DFT results

formula, system, theory, remark, result, measured
w-aluminium nitride, under biaxial strain of -1.5% in the (11-20) plane, SevenNet-l3i5+D3(BJ) (machine-learned potential), -, cell volume per atom 10.2 Å³ per atom, unstrained AlN (P63mc): volume = 10.43 Å³/atom (diffraction)
hexagonal graphite (carbon), -, vdW-DF, without LO-TO splitting, highest phonon wavenumber at q = 0 (without LO–TO splitting) 1498 1/cm, "highest zone-centre phonon = 1587 cm⁻¹ (graphite, single crystal, E1u mode, infrared-active)"